Computed values

HSE06 predicts that Cu2 Nb1 O6 Ta1 (No. 12) has a volume of 14 Å³/atom.

r²SCAN predicts that As2 In5 P3 (No. 160) has a hole mass (harmonic mean over directions) of 0.116 m_e.

LDA predicts that H6 Ir1 Na1 Sr1 (No. 216) has a shear modulus (Hill average) of 27.74 GPa, a Young's modulus (Hill average) of 69.62 GPa, an elastic constant C11 of 84.19 GPa, an elastic constant C12 of 28.91 GPa and an elastic constant C44 of 27.80 GPa.

GAM predicts that B1 Ga5 In1 Sb7 (No. 160) has a volume of 31 Å³/atom.

PBEsol gives Cs2 Mg1 Pb1 S1 Se3 (No. 8) a bulk modulus of 21 GPa.

r²SCAN gives Cd4 Cu4 S7 Se1 (No. 156) (remark: without LO-TO splitting) a top optical phonon of 312 cm-1.

HSE06 predicts that Ba2 Cu1 Zn1 (No. 160) has a computed band gap of 0.0 eV.

r²SCAN gives Hg2 Mg1 S4 Sn1 (No. 8) (remark: without LO-TO splitting) a top optical phonon of 319 cm-1.

r²SCAN gives B1 indium(III) nitride a highest zone-centre vibration of the computed cell of 500.2 cm⁻¹.

optPBE-vdW gives Cd1 Ge1 Na2 Se2 Te2 (No. 5) (on the lattice of Ag2CdGeTe2Se2) a computed smallest direct gap of 0.744 eV.

r²SCAN predicts that NbFePt2 (P4/mmm) has a net moment of 0.4 μB/atom.

r²SCAN predicts that Co1 Cs1 O2 (No. 129) (remark: not the ground state) has a volume of 17 Å³/atom.

r2SCAN+rVV10 predicts that Ru5Ni (P-6m2) has a volume of 13 Å³/atom.

PBEsol gives Ag1 Cd2 Cu1 La2 P4 (No. 8) (on the lattice of Mg2La2CuAgP4) (remark: without LO-TO splitting) a top optical phonon of 319 cm-1.

HSE12 gives hcp nickel (No. 194) (+3% shear strain between [1-100] and [11-20]) a density of states within about 0.2 eV of the Fermi level of 0.274 states/eV per atom, a spin polarisation near the Fermi level of -19.70 %, a largest spin moment on one atom of 1.008 μB, an energy relative to the unstrained cell of 1.369 meV/atom and a shear stress of 0.771 GPa. Experimentally, unstrained Ni (Fm-3m) has an ordered moment of 0.62 μB (for Ni, neutron scattering).

PBEsol predicts that Ir3 Ni1 Si2 (No. 115) has a volume of 14 Å³/atom.

RPA@r2SCAN gives Ti3Mn3Ir2RhSn3 (Imm2) an energy of formation of -0.5 eV/atom.

PBEsol predicts that RbK2TeH (P4/mmm) has an elastic Debye temperature of 203.5 K.

r2SCAN+D3(BJ)-ATM predicts that kesterite CZTSe (No. 82) has a volume of 23 Å³/atom. Experiment gives Cu2ZnSnSe4 (I-42m) a volume of 22.93 Å³/atom (diffraction).

MACE-MPA-0 (machine-learned potential) gives Al5 Co1 Y1 (No. 123) (+3% uniaxial strain along [100]) a volume of 18 Å³/atom.

GFN1-xTB (tight binding) predicts that Al3 As1 P2 (No. 44) has a lowest optical phonon at the zone centre (negative if imaginary) of 88.17 cm⁻¹.

r²SCAN gives Ta2 W1 (No. 139) a density of states within about 0.2 eV of the Fermi level of 0.892 states/eV per atom and a mean Fermi velocity of 5.442 10⁵ m/s.

optB88-vdW predicts that F8 La1 Li5 (No. 119) has a computed smallest direct gap of 6.809 eV.

r²SCAN predicts that Al1 As2 In3 Sb2 (No. 156) (+2% uniaxial strain along [0001], other dimensions held) has an energy relative to the unstrained cell of 4.018 meV/atom and a uniaxial stress, positive in tension of 2.099 GPa.

PBEsol predicts that Pb1 Pt3 Sn2 (No. 155) has a computed band gap of 0.0 eV.

r²SCAN predicts that Ag1 Au1 Ca1 Ge2 (No. 22) (remark: doubtful: the k-mesh, or the interpolation on it, may be too coarse) has a lattice constant a of 6.162 Å and a lattice constant b of 6.176 Å.

GW (G0W0@r2SCAN) gives Ag2 Al2 Se3 Te1 (No. 5) a computed smallest direct gap of 2.357 eV.

HSE06 gives Sr2CdO3 (Imm2) a computed smallest direct gap of 3.273 eV.

PBEsol gives MgInZr8Au2 (I4/mmm) a volume of 21 Å³/atom.

r²SCAN predicts that Si7 Sn1 (No. 156) (-0.8% uniaxial strain along [1-100]) has a computed band gap of 0.0 eV.

HSEsol predicts that Al1 Cu1 Ga4 Te8 (No. 111) has a lowest optical phonon at the zone centre (negative if imaginary) of 46.32 cm⁻¹.

LDA predicts that YCu2Si2 (I4/mmm) has a density of states within about 0.2 eV of the Fermi level of 0.229 states/eV per atom.